Calculated properties

Crystal	Space group	Case	Method	Remark	Bulk modulus [GPa]	experiment
MoPb2Ti3	Cmmm	-	GGA-PBEsol	-	127	-
PtTaW2	Fm-3m	-	PET-OMat-S (machine-learned potential)	-	239	-
Cu5Ta4	I4/mmm	-	PET-OMat-S (machine-learned potential)	-	154	-
CdAl2Te4	P-42m	-	GGA-PBEsol	-	33	-
AuCu2In2NiTi2	P-4m2	-	GGA-PBEsol	-	147	-
C5H3At2N	Fmm2	-	rVV10	-	15	-
ordered Mg0.2Cd0.8Se	I-4	-	PET-OMAD-S (machine-learned potential)	-	49	-
C3Ge2Sn5	R3m	-	MACE-MPA-0 (machine-learned potential)	-	61	-
Hf2PdSi2	C2/m	-	MACE-MPA-0 (machine-learned potential)	-	162	-
B6Pu	P4/mmm	-	GGA-PBEsol	-	177	-
CdPtSi	Pnma	-	MACE-MPA-0 (machine-learned potential)	doubtful: it relaxed to a cell whose proportions differ from the given one's by over 8%	119	-
IrO6Ru2	P-3m1	-	r²SCAN	-	315	-
AgInSn	F-43m	-	PET-OMat-S (machine-learned potential)	-	48	-
MgAl2S4	R-3m	-	HSE06+D3	-	36	-
MgZnMo2As4	P-3m1	-	MACE-MPA-0 (machine-learned potential)	doubtful: it relaxed to a cell whose proportions differ from the given one's by over 8%	88	-
AsPt5Sc	P4/mmm	lattice fixed to that of ScPt5P	r²SCAN	-	257	-
GeSe	P63/mmc	at 2 GPa	LDA	-	72	GeSe (Pnma) at ambient pressure: bulk modulus 37.9 GPa
Ag7Cd	Fm-3m	-	GGA-PBEsol	-	113	-
H2HgF4	C2/m	-	r²SCAN+D3(BJ)	-	31	-
GaMn6Pb5Zr	P-6m2	-	SevenNet-0 (machine-learned potential)	not the ground state	65	-
MoNb2Pt	P4/mmm	-	MACE-MPA-0 (machine-learned potential)	-	212	-
CuGeRh2	Fm-3m	-	r²SCAN	-	225	-
BiIn2SnZr12	Fm-3	-	PET-MAD-S 1.6 (machine-learned potential)	-	94	-
TiPt2Al5	I4/mmm	-	EAM (force field)	doubtful: it relaxed to a cell whose proportions differ from the given one's by over 8%	127	-